Ga3AlN4 (P-43m), neutral Ga-on-Al antisite, 32-atom cell by WC => calculated widest gap near the Fermi level 2.281 eV, calculated gap between filled and empty levels 2.281 eV; vs experiment: Ga3AlN4 (alloy, P63mc): band gap = 3.95 eV (film, 106 nm, 300 K, spectroscopic ellipsometry)
ordered Cd0.5Hg0.5BrI (P-4m2) by PBE+D3(BJ) => calculated widest gap near the Fermi level 1.222 eV, calculated gap between filled and empty levels 1.222 eV
β-GaSe by HSE06@PBE => calculated widest gap near the Fermi level 1.568 eV, calculated gap between filled and empty levels 1.568 eV; vs experiment: band gap = 2.0 eV
Ga2Al5As5Sb2 (Cm) by DFT (LDA) => calculated widest gap near the Fermi level 0.259 eV, calculated gap between filled and empty levels 0.259 eV
Sc2AsPO8 (I-4m2) by hybrid DFT (HSE06) => calculated widest gap near the Fermi level 6.068 eV, calculated gap between filled and empty levels 6.068 eV
theta-Al2O3 (C2/m) by DFT (r2SCAN) => calculated widest gap near the Fermi level 5.468 eV, calculated gap between filled and empty levels 5.468 eV; vs experiment: band gap = 7.4 eV (θ)
beta-LiAlH4, neutral Li vacancy defect, 60-atom simulation cell by SCAN => calculated widest gap near the Fermi level 4.192 eV, calculated gap between filled and empty levels 0.000 eV
Na2Sb4O11 (R-3c) by DFT (LDA) => calculated widest gap near the Fermi level 0.840 eV, calculated gap between filled and empty levels 0.840 eV
M'-type YTaO4, neutral Y-on-Ta antisite defect, 24-atom simulation cell by DFT (r2SCAN) => calculated widest gap near the Fermi level 3.636 eV, calculated gap between filled and empty levels 0.767 eV; vs experiment: YTaO4 (P2/c): optical gap = 5.1 eV (at an unstated temperature, from absorption and luminescence, on a powder)
ordered Zn0.5Mg0.5Se0.5Te0.5 (P3m1), neutral Te vacancy defect, 36-atom simulation cell by HSE06@PBE => calculated widest gap near the Fermi level 1.221 eV, calculated gap between filled and empty levels 1.221 eV
Al4AsPSb2 (Pm), Sn substituting for Sb (site 2 of 2), 1 in 8 by DFT-PBEsol (remark: doubtful) => calculated widest gap near the Fermi level 0.254 eV
ordered Mg0.2Zn0.8S (R3m) by hybrid DFT (HSE06) => calculated widest gap near the Fermi level 3.487 eV, calculated gap between filled and empty levels 3.487 eV
GeSi5C6 (P3m1), neutral C vacancy defect (site 4 of 6), 48-atom simulation cell by PBE+D3 => calculated widest gap near the Fermi level 0.330 eV, calculated gap between filled and empty levels 0.069 eV
ordered W0.75Mo0.25S2 (Pmm2), neutral S-on-W antisite defect (site 1 of 3), 24-atom simulation cell by DFT (LDA) => calculated widest gap near the Fermi level 0.343 eV, calculated gap between filled and empty levels 0.000 eV; vs experiment: W0.75Mo0.25S2 (alloy, P63/mmc): band gap = 2.27 eV (1 layer, 300 K, scanning tunnelling spectroscopy)
Hg3Zn3Se3Te2S (P31m), neutral Hg-on-Zn antisite defect, 36-atom simulation cell by hybrid DFT (HSE06) => calculated widest gap near the Fermi level 0.891 eV, calculated gap between filled and empty levels 0.891 eV
SnPt2S6 (P-3m1), neutral S-on-Sn antisite defect, 36-atom simulation cell by HSE06@PBE => calculated widest gap near the Fermi level 0.772 eV, calculated gap between filled and empty levels 0.772 eV